[DFT (PBEsol)] AlB2-type hafnium diboride, at 16 GPa: volume = 9.2 Å³ per atom [experiment: HfB2 (P6/mmm) at ambient pressure: volume 9.90 Å³/atom (diffraction)]
[DFT (PBEsol)] Nb2SnO6 (P-3m1), at 4 GPa: hole mass (harmonic mean over directions) = 1.459 m_e
[rev-vdW-DF2] B6N5As (R32), at 1.5 GPa: hole mass (harmonic mean over directions) = 0.450 m_e
[DFT (r2SCAN)] MoSi2-type Au2Al: density of states within about 0.2 eV of the Fermi level = 0.223 states/eV per atom, mean Fermi velocity = 12.33 10⁵ m/s
[DFT (PBE)] hexagonal ScY2AlO6 (P-6m2), on the lattice of ScIn2AlO6: bulk modulus = 199 GPa
[CHGNet 0.3.0 (machine-learned potential)] trigonal MgCuZn4O6 (P3m1), at 4 GPa: volume = 11.9 Å³ per atom
[DFT (PBE)] trigonal dipotassium hexafluorostannate (K2SnF6) (P-3m1): shear modulus (Hill average) = 9.25 GPa, Young's modulus (Hill average) = 24.65 GPa, elastic constant C11 = 46.70 GPa, elastic constant C12 = 17.89 GPa, elastic constant C13 = 14.65 GPa
[DFT (PBE)] rhombohedral KO3Br (R3m): static dielectric constant = 6.7 [experiment: static permittivity 7.3 (298 K, at 2 MHz)]
[LAK] Sn3Se5S, two-dimensional (2D) nanosheet, +2% biaxial strain in its plane (remark: doubtful): ionization potential = 6.72 eV
[DFT (PBEsol)] hexagonal YMn3Nb3Ge6 (P6mm), +1.6% biaxial strain in the (0001) plane: density of states within about 0.4 eV of the Fermi level = 0.515 states/eV per atom, spin polarisation near the Fermi level = 7.13 %, largest spin moment on one atom = 2.067 μB, energy relative to the unstrained cell = 7.146 meV/atom, mean in-plane stress, positive in tension = 4.311 GPa
[r²SCAN+rVV10] cubic La2MnNiO6 (Fm-3m): largest spin moment on one atom = 2.998 μB [experiment: La2MnNiO6 (double perovskite): ordered moment 3 μB (ceramic, for Mn, neutron diffraction)]
[LDA (VWN)] tetragonal Fe5Co2PtNi2 (P4/mmm), at 6 GPa: net magnetic moment = 1.86 μB per atom